Relaxed structures from a DFT study of I on Ge's site in GeSi (F-43m)

They can include metastable forms and reference structures, such as a clean host or a free molecule. Learned potentials proposed many of the starting structures, and made any amorphous part.

A periodic cell (Ge26ISi27, charge +1), relaxed in r2SCAN with forces of up to 0.20 eV/Å left:
54
Lattice="-8.3202 0 8.3202 0 8.3202 8.3202 -8.3202 8.3202 0" pbc="T T T"
Ge -2.828 2.803 0.039
Ge -5.534 5.526 0.045
Ge -5.515 2.747 2.776
Ge -0.015 2.783 2.778
Ge -8.246 5.521 2.763
Ge -2.751 5.52 2.773
Ge -11.098 8.316 2.793
Ge -5.501 8.252 2.796
Si -4.134 4.14 4.155
Si -6.909 6.911 4.169
Si -9.678 9.68 4.165
Ge -8.256 2.803 5.47
Ge -11.067 5.529 5.546
Ge -5.515 5.518 5.542
Ge -0.025 5.514 5.501
Ge -13.824 8.319 5.51
Ge -8.293 8.294 5.545
Ge -2.767 8.267 5.527
Ge -11.077 11.063 5.535
Ge -5.543 11.074 5.549
Si -6.928 4.161 6.912
Si -9.691 6.928 6.921
Si -4.164 6.936 6.92
Si -12.45 9.68 6.933
Si -6.924 9.695 6.926
Si -9.69 12.452 6.922
Ge -5.514 2.782 8.279
Ge -8.309 5.534 8.302
Ge -2.788 5.513 8.27
Ge -11.069 8.294 8.317
Ge -5.543 8.306 8.315
Ge -8.301 11.075 8.309
Si -9.701 4.161 9.682
Si -12.447 6.915 9.704
Si -6.924 6.918 9.69
Si -9.685 9.696 9.686
Si -4.157 9.686 9.705
Si -6.911 12.449 9.701
Si -12.458 12.47 9.71
Si -15.099 9.802 9.836
Si -9.821 15.081 9.848
Ge -8.299 8.307 11.069
Ge -11.064 11.072 11.069
Ge -13.858 13.854 11.075
Si -9.695 6.938 12.448
Si -12.457 9.726 12.476
Si -6.911 9.69 12.454
Si -15.224 12.471 12.475
Si -9.706 12.484 12.451
Si -12.461 15.216 12.473
Si -10.471 10.51 14.467
Si -15.088 15.084 15.108
Si -12.484 12.488 15.228
I -8.491 8.493 16.435

A periodic cell (Ge26ISi27, charge -1), relaxed in r2SCAN with forces of up to 0.12 eV/Å left:
54
Lattice="-8.3202 0 8.3202 0 8.3202 8.3202 -8.3202 8.3202 0" pbc="T T T"
Ge -5.546 2.835 2.77
Ge -2.83 0.068 2.853
Si -6.966 7.003 4.101
Si -4.156 4.239 4.161
Si -9.695 9.769 4.174
Ge -5.463 0.067 5.488
Ge -5.513 5.681 5.513
Ge -8.325 8.351 5.544
Ge -2.764 2.841 5.556
Ge -11.072 5.53 5.567
Ge -8.25 2.76 5.653
Si -6.88 4.285 6.897
Si -9.705 6.967 6.934
Si -6.923 9.729 6.936
Si -12.464 9.769 6.944
Si -4.097 7.005 6.959
Si -9.682 12.534 6.956
Ge -5.616 2.789 8.286
Ge -8.311 5.588 8.326
Ge -5.529 8.347 8.334
Ge -11.095 8.351 8.315
Ge -8.317 11.107 8.321
Ge -10.983 2.756 8.386
Ge -2.912 5.446 8.359
I -8.269 15.394 8.371
Si -15.648 9.793 9.312
Si -12.539 7.004 9.674
Si -6.918 6.966 9.719
Si -9.702 9.729 9.716
Si -4.158 9.756 9.714
Si -12.556 12.389 9.743
Si -6.949 12.526 9.691
Si -9.742 4.285 9.757
Si -10.094 14.934 10.095
Ge -14.066 8.45 10.894
Ge -8.354 2.793 11.024
Ge -11.125 5.682 11.125
Ge -8.302 8.348 11.108
Ge -11.123 11.04 11.135
Ge -13.864 13.865 11.094
Ge -8.36 13.749 11.248
Si -15.214 12.391 12.403
Si -9.676 7.003 12.539
Si -12.48 9.574 12.48
Si -6.922 9.756 12.48
Si -12.465 15.244 12.493
Si -9.726 12.364 12.591
Ge -8.277 5.448 13.726
Ge -13.824 11.041 13.837
Ge -10.887 8.444 14.069
Si -14.864 14.938 14.868
Si -12.367 12.363 15.236
Si -9.243 9.736 15.713
Ge -13.712 13.747 16.601

A periodic cell (Ge26ISi27, charge -2, atomic moments summing to 0.4 μB), relaxed in r2SCAN with forces of up to 0.20 eV/Å left:
54
Lattice="-8.3202 0 8.3202 0 8.3202 8.3202 -8.3202 8.3202 0" pbc="T T T"
Ge -2.789 2.752 0.044
Ge -5.57 8.286 2.725
Ge -0.078 2.749 2.759
Si -4.159 4.19 4.131
Si -6.954 6.933 4.104
Si -9.748 9.692 4.148
Ge -8.248 2.75 5.51
Ge -2.767 2.795 5.521
Ge -5.544 5.58 5.518
Ge -8.336 8.301 5.519
Ge -5.528 11.006 5.516
Ge -2.73 8.26 5.562
Si -6.914 4.167 6.889
Si -9.719 6.905 6.894
Si -4.129 6.917 6.938
Si -12.461 9.692 6.862
Si -6.944 9.691 6.917
Si -9.688 12.521 6.921
Ge -5.529 2.747 8.214
Ge -8.318 5.526 8.293
Ge -11.091 8.303 8.277
Ge -5.546 8.297 8.307
Ge -8.319 11.088 8.291
Ge -11.103 13.818 8.343
I -8.33 16.569 8.304
Si -9.726 4.168 9.694
Si -12.509 6.936 9.658
Si -6.916 6.901 9.695
Si -9.694 9.694 9.669
Si -4.177 9.695 9.716
Si -12.5 12.39 9.695
Si -6.949 12.522 9.664
Si -9.861 15.172 9.841
Si -14.549 10.469 10.383
Ge -11.095 5.582 11.065
Ge -8.302 8.299 11.065
Ge -2.84 8.293 11.132
Ge -11.099 11.004 11.085
Ge -5.552 11.115 11.061
Ge -13.87 13.791 11.063
Ge -8.351 13.829 11.086
Si -6.895 9.696 12.437
Si -15.239 12.389 12.432
Si -9.675 6.921 12.481
Si -12.46 9.586 12.476
Si -9.709 12.403 12.47
Si -12.481 15.182 12.45
Ge -5.48 8.292 13.771
Ge -16.593 13.82 13.824
Ge -11.089 13.796 13.845
Si -10.43 10.462 14.505
Si -15.098 15.178 15.068
Si -12.469 12.411 15.227
Ge -13.855 13.836 16.58

A periodic cell (Ge26ISi27, charge -3), relaxed in r2SCAN with forces of up to 0.20 eV/Å left:
54
Lattice="-8.3202 0 8.3202 0 8.3202 8.3202 -8.3202 8.3202 0" pbc="T T T"
Ge -2.776 2.725 0.052
Ge -0.086 2.716 2.748
Ge -5.578 8.261 2.716
Si -4.16 4.215 4.129
Si -6.986 6.928 4.102
Si -9.774 9.714 4.173
Ge -8.235 2.715 5.53
Ge -2.745 2.861 5.546
Ge -5.551 5.596 5.522
Ge -8.352 8.307 5.521
Ge -5.525 10.978 5.513
Ge -2.722 8.244 5.567
Si -12.434 9.714 6.84
Si -6.91 4.16 6.89
Si -9.721 6.893 6.891
Si -6.955 9.695 6.926
Si -9.662 12.598 6.947
Si -4.13 6.917 6.962
Ge -5.541 2.714 8.208
Ge -8.315 5.517 8.295
Ge -11.086 8.307 8.264
Ge -5.55 8.303 8.319
Ge -8.319 11.113 8.291
I -8.328 16.423 8.302
Ge -11.112 13.835 8.402
Si -12.51 6.93 9.627
Si -6.978 12.599 9.637
Si -9.725 4.16 9.697
Si -6.91 6.893 9.701
Si -9.682 9.697 9.66
Si -4.203 9.719 9.736
Si -12.501 12.357 9.687
Si -9.927 15.245 9.911
Si -14.566 10.44 10.368
Ge -5.579 11.178 11.034
Ge -11.088 5.597 11.058
Ge -8.288 8.305 11.064
Ge -11.1 10.976 11.089
Ge -13.871 13.757 11.06
Ge -8.416 13.837 11.097
Ge -2.907 8.325 11.193
Si -6.872 9.718 12.413
Si -15.246 12.356 12.429
Si -12.477 15.145 12.45
Si -9.647 6.917 12.482
Si -12.464 9.55 12.471
Si -9.7 12.361 12.48
Ge -5.411 8.325 13.703
Ge -16.529 13.837 13.819
Ge -11.084 13.76 13.85
Si -10.406 10.438 14.527
Si -15.038 15.266 15.002
Si -12.468 12.378 15.236
Ge -13.853 13.854 16.515

A periodic cell (Ge63ISi64, atomic moments summing to 0.4 μB), relaxed in r2SCAN:
128
Lattice="-11.0936 0 11.0936 0 11.0936 11.0936 -11.0936 11.0936 0" pbc="T T T"
Ge -2.783 2.78 0.019
Ge -5.527 5.526 0.006
Ge -8.254 8.253 0.004
I -10.826 10.811 0.273
Ge -2.821 0.026 2.823
Ge -5.548 2.772 2.782
Ge -0.026 2.817 2.82
Ge -8.317 5.543 2.776
Ge -2.772 5.549 2.781
Ge -11.089 8.252 2.839
Ge -5.544 8.317 2.775
Ge -8.257 11.086 2.836
Si -4.156 4.157 4.163
Si -6.932 6.932 4.161
Si -9.708 9.705 4.164
Si -12.476 12.476 4.181
Ge -8.311 2.772 5.544
Ge -5.545 5.546 5.549
Ge -8.318 8.318 5.549
Ge -2.772 8.311 5.543
Ge -11.083 16.631 5.549
Ge -11.086 5.526 5.567
Ge -13.86 8.309 5.56
Ge -16.633 11.086 5.551
Ge -11.089 11.086 5.561
Ge -5.528 11.085 5.566
Ge -13.867 13.867 5.555
Ge -8.31 13.855 5.559
Si -6.929 4.157 6.935
Si -9.702 6.928 6.935
Si -4.155 6.929 6.937
Si -12.476 9.697 6.944
Si -6.93 9.7 6.936
Si -15.249 12.473 6.936
Si -9.7 12.473 6.944
Si -12.473 15.248 6.935
Ge -8.268 0.026 8.271
Ge -11.074 2.78 8.311
Ge -13.856 5.532 8.331
Ge -8.312 5.549 8.32
Ge -16.627 8.31 8.327
Ge -11.084 8.314 8.327
Ge -5.55 8.311 8.32
Ge -0.026 8.267 8.27
Ge -13.862 11.091 8.324
Ge -8.314 11.084 8.327
Ge -2.781 11.073 8.311
Ge -16.631 13.867 8.319
Ge -11.091 13.862 8.324
Ge -5.533 13.854 8.331
Ge -13.866 16.629 8.32
Ge -8.308 16.626 8.328
Si -9.705 4.168 9.704
Si -12.476 6.929 9.71
Si -6.926 6.923 9.714
Si -15.242 9.697 9.709
Si -9.701 9.7 9.714
Si -4.169 9.703 9.704
Si -18.004 12.475 9.709
Si -12.475 12.475 9.711
Si -6.93 12.473 9.711
Si -15.249 15.247 9.711
Si -9.699 15.242 9.709
Si -12.475 18.003 9.708
Ge -8.272 2.817 11.066
Ge -11.087 5.55 11.099
Ge -13.86 8.314 11.101
Ge -8.314 8.312 11.096
Ge -2.819 8.268 11.065
Ge -16.625 11.086 11.098
Ge -11.089 11.089 11.098
Ge -5.552 11.083 11.101
Ge -13.863 13.862 11.095
Ge -8.314 13.861 11.101
Ge -16.636 16.632 11.1
Ge -11.087 16.625 11.099
Si -12.481 4.168 12.48
Si -15.25 6.928 12.483
Si -9.698 6.929 12.487
Si -18.022 9.705 12.479
Si -12.472 9.7 12.485
Si -6.932 9.694 12.489
Si -15.242 12.473 12.486
Si -9.7 12.473 12.485
Si -4.172 12.479 12.48
Si -12.475 15.241 12.487
Si -6.928 15.248 12.484
Si -18.003 15.253 12.492
Si -15.257 18 12.492
Si -9.706 18.02 12.481
Si -20.55 12.734 12.728
Si -12.757 20.529 12.747
Ge -11.09 8.312 13.872
Ge -13.859 11.084 13.872
Ge -8.314 11.089 13.872
Ge -16.627 13.855 13.877
Ge -11.085 13.861 13.873
Ge -19.409 16.63 13.871
Ge -13.858 16.625 13.878
Ge -16.633 19.405 13.872
Si -12.471 6.923 15.26
Si -15.25 9.7 15.256
Si -9.695 9.694 15.253
Si -17.988 12.478 15.291
Si -12.473 12.473 15.256
Si -6.925 12.471 15.259
Si -15.243 15.239 15.265
Si -9.701 15.249 15.257
Si -20.786 15.252 15.274
Si -18.022 18.017 15.257
Si -12.482 17.985 15.294
Si -15.257 20.784 15.275
Ge -11.085 11.083 16.635
Ge -16.635 16.631 16.645
Ge -19.407 19.405 16.646
Ge -13.854 13.853 16.654
Si -12.481 9.703 18.017
Si -15.244 12.466 18.035
Si -9.705 12.48 18.015
Si -18.015 15.239 18.036
Si -12.468 15.242 18.036
Si -20.786 18 18.021
Si -15.244 18.012 18.036
Si -18.004 20.786 18.021
Si -20.524 20.522 20.514
Si -12.607 12.605 20.673
Si -15.244 15.242 20.812
Si -17.986 17.986 20.797

A periodic cell (Ge26ISi27, atomic moments summing to 0.4 μB), relaxed in r2SCAN:
54
Lattice="-8.3202 0 8.3202 0 8.3202 8.3202 -8.3202 8.3202 0" pbc="T T T"
I -7.903 8.061 0.399
Ge -0.075 2.816 2.793
Ge -5.471 8.307 2.847
Si -4.184 4.176 4.135
Si -9.751 9.704 4.141
Si -6.953 6.954 4.153
Ge -2.801 2.777 5.519
Ge -0.031 5.527 5.515
Ge -5.561 5.561 5.53
Ge -8.349 8.332 5.53
Ge -5.555 11.082 5.534
Ge -2.738 8.314 5.586
Si -6.956 4.186 6.905
Si -9.73 6.939 6.91
Si -4.172 6.944 6.926
Si -12.497 9.703 6.89
Si -6.954 9.717 6.917
Si -9.73 12.489 6.917
Ge -5.526 2.818 8.241
Ge -2.81 5.529 8.295
Ge -8.342 5.554 8.302
Ge -11.11 8.33 8.292
Ge -5.572 8.319 8.301
Ge -8.339 11.102 8.3
Ge -2.776 11.078 8.312
Si -9.737 4.182 9.685
Si -12.486 6.949 9.686
Si -6.949 6.934 9.691
Si -9.724 9.718 9.684
Si -4.197 9.723 9.681
Si -12.497 12.465 9.691
Si -6.961 12.51 9.678
Si -9.927 15.082 9.894
Si -14.814 10.189 10.14
Ge -5.577 5.518 11.066
Ge -11.108 5.561 11.078
Ge -8.343 8.317 11.065
Ge -2.853 8.332 11.098
Ge -11.107 11.084 11.084
Ge -5.578 11.113 11.066
Ge -8.335 13.829 11.141
Si -6.966 9.722 12.442
Si -9.716 6.946 12.471
Si -12.432 9.708 12.527
Si -15.271 12.465 12.469
Si -9.727 12.456 12.491
Si -12.508 15.232 12.453
Ge -5.546 8.334 13.786
Ge -11.109 13.858 13.848
Ge -8.328 11.083 13.864
Si -15.062 15.079 15.033
Si -12.463 12.452 15.231
Si -9.704 9.746 15.255
Ge -13.816 13.822 16.623

A periodic cell (Ge26ISi27, atomic moments summing to 0.4 μB), relaxed in r2SCAN:
54
Lattice="-8.3202 0 8.3202 0 8.3202 8.3202 -8.3202 8.3202 0" pbc="T T T"
Ge -2.754 0.126 2.836
Ge -5.521 2.792 2.791
Ge -8.275 5.488 2.839
Ge -5.542 8.289 2.768
Si -4.119 4.166 4.182
Si -6.913 6.926 4.179
Si -9.638 9.764 4.202
Ge -11.042 5.523 5.545
Ge -13.742 8.31 5.507
Ge -2.798 8.286 5.519
Ge -8.242 2.736 5.567
Ge -5.523 5.534 5.566
Ge -8.291 8.316 5.565
Ge -11.035 11.129 5.587
Si -9.674 6.922 6.942
Si -12.42 9.707 6.939
Si -6.901 9.709 6.95
Si -6.892 4.149 6.96
Si -4.141 6.923 6.963
Si -9.645 12.528 6.965
Ge -13.8 5.52 8.33
Ge -8.276 5.546 8.33
Ge -11.048 8.311 8.328
Ge -5.514 8.321 8.341
Ge -13.83 11.055 8.318
Ge -8.285 11.095 8.335
Ge -11.129 13.801 8.331
I -8.648 16.183 8.262
Ge -11.064 2.796 8.352
Si -9.658 4.173 9.725
Si -12.441 6.934 9.713
Si -6.887 6.926 9.726
Si -9.669 9.704 9.718
Si -4.145 9.738 9.717
Si -12.483 12.429 9.711
Si -6.901 12.495 9.711
Si -15.18 9.781 9.759
Si -10.254 14.778 10.298
Ge -11.058 5.545 11.109
Ge -8.276 8.315 11.098
Ge -16.583 11.122 11.114
Ge -11.066 11.071 11.097
Ge -13.807 13.855 11.096
Si -12.368 15.237 12.432
Si -9.662 6.938 12.489
Si -12.474 9.697 12.46
Si -6.87 9.681 12.486
Si -9.668 12.422 12.515
Si -15.193 12.494 12.488
Ge -13.838 11.074 13.87
Ge -16.584 13.856 13.852
Si -9.809 9.802 15.14
Si -15.017 15.165 15.079
Si -12.446 12.472 15.242

A periodic cell (Ge26ISi27, charge +1), relaxed in r2SCAN:
54
Lattice="-8.3202 0 8.3202 0 8.3202 8.3202 -8.3202 8.3202 0" pbc="T T T"
Ge -2.814 2.809 0.037
Ge -5.527 5.528 0.029
Ge -2.821 0.039 2.815
Ge -0.038 2.816 2.813
Ge -8.308 5.529 2.812
Ge -2.788 5.533 2.782
Ge -5.529 8.279 2.812
Si -4.171 4.155 4.17
Si -6.95 6.938 4.187
Si -9.713 9.712 4.181
Ge -5.518 0.034 5.511
Ge -8.296 2.808 5.522
Ge -0.03 5.525 5.521
Ge -2.806 8.268 5.53
Ge -5.557 5.536 5.554
Ge -11.101 5.559 5.553
Ge -8.329 8.326 5.565
Ge -11.098 11.098 5.558
Ge -5.565 11.094 5.563
Si -6.951 4.187 6.948
Si -9.721 6.947 6.937
Si -4.191 6.935 6.947
Si -12.476 9.712 6.942
Si -6.948 9.717 6.947
Si -9.712 12.489 6.947
Ge -5.523 2.816 8.298
Ge -2.817 5.525 8.306
Ge -8.328 5.574 8.325
Ge -11.096 8.326 8.329
Ge -5.565 8.327 8.328
Ge -8.328 11.101 8.331
I -8.319 0.043 8.352
Si -9.709 4.189 9.704
Si -12.473 6.939 9.709
Si -6.942 6.951 9.718
Si -9.716 9.719 9.71
Si -4.186 9.716 9.713
Si -12.487 12.493 9.725
Si -6.947 12.494 9.712
Si -15.059 9.943 9.916
Si -10.004 15.036 9.984
Ge -5.558 5.561 11.097
Ge -8.334 8.329 11.091
Ge -11.096 11.096 11.093
Ge -5.561 11.1 11.097
Si -9.71 6.934 12.464
Si -12.485 9.734 12.492
Si -6.944 9.713 12.47
Si -15.252 12.494 12.49
Si -9.726 12.492 12.484
Si -12.487 15.263 12.484
Si -15.002 15.049 14.986
Si -9.892 9.898 15.084
Si -12.495 12.496 15.248

A periodic cell (Ge26ISi27, charge +3), relaxed in HSE06:
54
Lattice="-8.3202 0 8.3202 0 8.3202 8.3202 -8.3202 8.3202 0" pbc="T T T"
Ge -2.821 2.82 0.033
Ge -5.517 5.515 0.072
Ge -2.799 0.037 2.803
Ge -0.035 2.815 2.819
Ge -8.242 5.514 2.806
Ge -2.774 5.507 2.78
Ge -5.498 8.244 2.824
Si -4.155 4.136 4.164
Si -6.926 6.933 4.21
Si -9.688 9.693 4.185
Ge -5.52 0.038 5.518
Ge -8.284 2.821 5.496
Ge -5.537 5.506 5.55
Ge -0.067 5.514 5.516
Ge -2.824 8.251 5.495
Ge -11.099 11.066 5.544
Ge -11.088 5.573 5.553
Ge -8.312 8.316 5.568
Ge -5.562 11.099 5.559
Si -9.703 6.947 6.939
Si -4.198 6.938 6.934
Si -6.934 9.714 6.936
Si -9.707 12.44 6.934
Si -6.95 4.18 6.952
Si -12.461 9.693 6.952
I -8.33 0.086 8.309
Ge -5.502 2.817 8.288
Ge -2.8 5.516 8.257
Ge -8.321 5.566 8.32
Ge -11.076 8.316 8.328
Ge -5.564 8.318 8.314
Ge -8.319 11.077 8.322
Si -9.689 4.179 9.69
Si -12.435 6.933 9.712
Si -6.939 6.948 9.7
Si -9.706 9.714 9.704
Si -4.177 9.693 9.689
Si -6.927 12.435 9.711
Si -12.472 12.51 9.732
Si -15.025 9.907 9.938
Si -9.893 15.037 9.908
Ge -5.556 5.571 11.085
Ge -8.328 8.318 11.073
Ge -11.082 11.1 11.077
Ge -5.532 11.066 11.104
Si -9.708 6.937 12.438
Si -6.951 9.694 12.457
Si -12.483 9.763 12.477
Si -15.229 12.508 12.489
Si -9.737 12.512 12.466
Si -12.482 15.249 12.478
Si -9.938 9.918 15.018
Si -15.062 15.042 15.065
Si -12.494 12.512 15.224

A periodic cell (Ge26ISi27, charge +2, net moment 1 μB), relaxed in HSE06:
54
Lattice="-8.3202 0 8.3202 0 8.3202 8.3202 -8.3202 8.3202 0" pbc="T T T"
Ge -2.809 2.807 0.032
Ge -5.517 5.519 0.036
Ge -2.818 0.04 2.817
Ge -0.031 2.808 2.811
Ge -8.282 5.52 2.804
Ge -2.776 5.522 2.778
Ge -5.512 8.259 2.809
Si -4.158 4.144 4.162
Si -6.938 6.932 4.191
Si -9.698 9.701 4.181
Ge -5.505 0.04 5.501
Ge -8.287 2.806 5.509
Ge -5.541 5.522 5.546
Ge -0.035 5.518 5.515
Ge -11.091 5.561 5.549
Ge -2.805 8.258 5.515
Ge -8.316 8.318 5.562
Ge -11.09 11.086 5.551
Ge -5.556 11.096 5.555
Si -6.945 4.18 6.945
Si -9.708 6.942 6.933
Si -4.187 6.933 6.942
Si -12.461 9.702 6.941
Si -6.934 9.714 6.935
Si -9.702 12.47 6.94
I -8.313 0.035 8.327
Ge -5.51 2.808 8.289
Ge -2.804 5.518 8.287
Ge -8.321 5.564 8.319
Ge -11.08 8.319 8.323
Ge -5.56 8.319 8.318
Ge -8.319 11.086 8.321
Si -9.695 4.18 9.696
Si -12.451 6.932 9.701
Si -6.935 6.943 9.705
Si -9.706 9.714 9.704
Si -4.18 9.703 9.699
Si -12.479 12.496 9.724
Si -6.936 12.47 9.703
Si -15.057 9.904 9.904
Si -9.959 15.048 9.957
Ge -5.552 5.56 11.089
Ge -8.323 8.319 11.078
Ge -11.086 11.096 11.084
Ge -5.546 11.088 11.093
Si -9.699 6.933 12.451
Si -12.479 9.741 12.481
Si -6.941 9.703 12.458
Si -15.237 12.496 12.482
Si -9.725 12.496 12.476
Si -12.482 15.251 12.479
Si -15.006 15.05 15.001
Si -9.888 9.887 15.071
Si -12.483 12.496 15.235

A periodic cell (Ge26ISi27, charge +1), relaxed in HSE06:
54
Lattice="-8.3202 0 8.3202 0 8.3202 8.3202 -8.3202 8.3202 0" pbc="T T T"
Ge -2.784 2.775 0.042
Ge -5.509 5.508 0.016
I -8.24 8.298 0.082
Ge -2.817 0.019 2.816
Ge -0.021 2.805 2.82
Ge -8.304 5.511 2.809
Ge -2.775 5.524 2.776
Ge -5.504 8.27 2.816
Si -4.158 4.142 4.162
Si -6.94 6.927 4.177
Si -9.705 9.697 4.173
Ge -5.506 0.02 5.504
Ge -8.28 2.776 5.535
Ge -5.544 5.525 5.545
Ge -0.015 5.509 5.521
Ge -2.777 8.251 5.543
Ge -11.088 5.54 5.551
Ge -8.319 8.312 5.557
Ge -11.087 11.081 5.553
Ge -5.546 11.08 5.562
Si -6.934 4.173 6.947
Si -9.708 6.932 6.933
Si -4.176 6.916 6.948
Si -12.468 9.698 6.935
Si -6.934 9.701 6.939
Si -9.702 12.476 6.94
Ge -5.5 2.808 8.297
Ge -2.8 5.508 8.305
Ge -8.316 5.556 8.324
Ge -11.084 8.313 8.321
Ge -5.553 8.309 8.324
Ge -8.318 11.084 8.322
Si -9.692 4.172 9.707
Si -12.463 6.926 9.7
Si -6.925 6.93 9.715
Si -9.702 9.702 9.706
Si -4.175 9.696 9.712
Si -12.468 12.482 9.725
Si -6.937 12.482 9.703
Si -15.021 9.955 9.935
Si -9.991 15.035 9.971
Ge -8.318 8.309 11.086
Ge -11.08 11.081 11.094
Ge -5.552 11.088 11.089
Ge -13.862 13.863 11.099
Si -9.692 6.916 12.464
Si -12.46 9.718 12.501
Si -6.93 9.696 12.464
Si -15.235 12.481 12.493
Si -9.71 12.471 12.493
Si -12.475 15.243 12.487
Si -14.989 15.038 14.975
Si -9.822 9.826 15.139
Si -12.466 12.47 15.25

A periodic cell (Ge26ISi27, net moment 1 μB), relaxed in HSE06:
54
Lattice="-8.3202 0 8.3202 0 8.3202 8.3202 -8.3202 8.3202 0" pbc="T T T"
Ge -2.785 2.757 0.045
Ge -2.818 0.013 2.813
Ge -5.542 2.783 2.757
Ge -0.009 2.773 2.765
Ge -5.51 8.264 2.784
Si -4.146 4.16 4.148
Si -6.934 6.919 4.144
Si -9.693 9.697 4.16
Ge -5.483 0.014 5.481
Ge -8.254 2.759 5.51
Ge -5.532 5.536 5.535
Ge -8.306 8.303 5.538
Ge -2.755 8.258 5.539
Ge -11.074 11.095 5.537
Ge -5.516 11.058 5.551
Si -6.93 4.163 6.909
Si -9.704 6.927 6.909
Si -4.164 6.932 6.923
Si -12.451 9.699 6.921
Si -6.931 9.706 6.921
Si -9.687 12.489 6.93
Ge -5.523 2.779 8.283
Ge -8.314 5.54 8.299
Ge -2.805 5.517 8.301
Ge -11.074 8.303 8.306
Ge -5.548 8.312 8.312
Ge -8.305 11.089 8.309
Si -9.704 4.162 9.683
Si -12.465 6.92 9.681
Si -6.921 6.917 9.693
Si -9.693 9.707 9.683
Si -4.175 9.703 9.711
Si -12.46 12.45 9.718
Si -6.934 12.507 9.684
Si -15.115 9.79 9.807
Si -9.902 15.121 9.889
Ge -11.076 5.535 11.083
Ge -8.301 8.312 11.066
Ge -11.062 11.06 11.097
Ge -13.85 13.85 11.082
Ge -8.307 13.849 11.084
Si -6.906 9.702 12.444
Si -9.689 6.934 12.451
Si -12.448 9.683 12.483
Si -15.215 12.45 12.473
Si -9.678 12.452 12.481
Si -12.452 15.218 12.484
Ge -8.315 5.518 13.812
Ge -11.067 13.82 13.864
Si -10.443 10.476 14.493
Si -15.046 15.125 15.049
Si -12.449 12.45 15.252
I -8.369 8.365 16.504
Ge -13.847 13.844 16.633

A periodic cell (Ge26ISi27, charge -1), relaxed in HSE06:
54
Lattice="-8.3202 0 8.3202 0 8.3202 8.3202 -8.3202 8.3202 0" pbc="T T T"
Ge -2.795 2.771 0.042
Ge -0.081 2.766 2.765
Si -4.159 4.17 4.134
Si -6.933 6.946 4.113
Si -9.734 9.677 4.138
Ge -2.785 2.748 5.507
Ge -8.249 2.771 5.5
Ge -5.537 5.57 5.513
Ge -8.325 8.301 5.522
Ge -5.527 11.02 5.512
Ge -8.327 13.807 5.511
Ge -2.736 8.268 5.556
Si -6.916 4.181 6.888
Si -9.714 6.914 6.899
Si -4.138 6.927 6.921
Si -12.476 9.678 6.878
Si -6.937 9.696 6.912
Si -9.705 12.462 6.909
Ge -5.526 2.767 8.214
I -8.319 0.096 8.294
Ge -8.318 5.534 8.296
Ge -11.092 8.301 8.287
Ge -5.547 8.297 8.299
Ge -8.317 11.071 8.296
Ge -11.098 13.811 8.288
Ge -5.536 13.829 8.318
Si -9.727 4.181 9.694
Si -12.5 6.945 9.68
Si -6.921 6.913 9.692
Si -9.701 9.696 9.676
Si -4.165 9.684 9.7
Si -12.493 12.412 9.69
Si -6.929 12.465 9.682
Si -9.773 15.114 9.753
Si -14.559 10.464 10.374
Ge -13.884 8.299 11.05
Ge -11.101 5.569 11.075
Ge -8.315 8.297 11.065
Ge -11.1 11.021 11.087
Ge -5.532 11.069 11.081
Ge -13.877 13.8 11.056
Ge -8.291 13.826 11.079
Ge -11.112 16.595 11.081
Si -6.914 9.683 12.448
Si -15.243 12.409 12.436
Si -9.693 6.927 12.475
Si -12.458 9.606 12.475
Si -9.704 12.431 12.456
Si -12.48 15.18 12.453
Ge -13.853 16.595 13.82
Ge -11.08 13.803 13.853
Si -10.427 10.458 14.506
Si -12.478 12.433 15.228
Si -15.184 15.114 15.156

A periodic cell (Ge26ISi27, charge -3), relaxed in HSE06:
54
Lattice="-8.3202 0 8.3202 0 8.3202 8.3202 -8.3202 8.3202 0" pbc="T T T"
Ge -2.68 2.705 0.034
Ge -0.046 2.701 2.667
Ge -5.582 2.862 2.753
Si -6.958 7.031 4.086
Si -9.771 9.747 4.147
Si -4.179 4.254 4.158
Ge -5.549 5.686 5.527
Ge -8.352 8.363 5.528
Ge -5.576 0.217 5.562
Ge -2.774 2.866 5.566
Ge -8.375 2.8 5.665
Si -6.921 4.267 6.909
Si -9.736 6.974 6.923
Si -4.109 7.028 6.941
Si -6.943 9.737 6.929
Si -9.693 12.582 6.943
Si -12.501 9.853 6.974
I -8.144 15.271 8.114
Ge -13.729 5.459 8.274
Ge -8.352 5.585 8.333
Ge -11.132 8.369 8.306
Ge -5.546 8.36 8.339
Ge -8.333 11.134 8.314
Ge -5.678 2.801 8.367
Ge -2.856 5.527 8.361
Si -15.676 9.64 9.297
Si -9.761 4.228 9.749
Si -12.57 7.029 9.691
Si -6.942 6.968 9.72
Si -9.728 9.754 9.709
Si -12.544 12.456 9.705
Si -6.959 12.58 9.673
Si -4.161 9.745 9.754
Si -9.912 15.198 9.899
Ge -14.065 8.521 10.904
Ge -5.593 5.514 11.095
Ge -11.126 5.676 11.102
Ge -8.325 8.368 11.112
Ge -11.146 11.081 11.128
Ge -8.376 13.847 11.163
Ge -11.238 16.602 11.228
Si -15.291 12.346 12.362
Si -9.715 7.028 12.545
Si -12.492 9.593 12.481
Si -6.991 9.847 12.484
Si -9.721 12.453 12.526
Si -12.679 15.176 12.662
Ge -8.296 5.457 13.707
Ge -13.842 11.061 13.832
Ge -11.106 13.836 13.894
Ge -10.926 8.513 14.049
Si -14.513 14.679 14.485
Si -12.373 12.347 15.28
Si -9.317 9.636 15.665
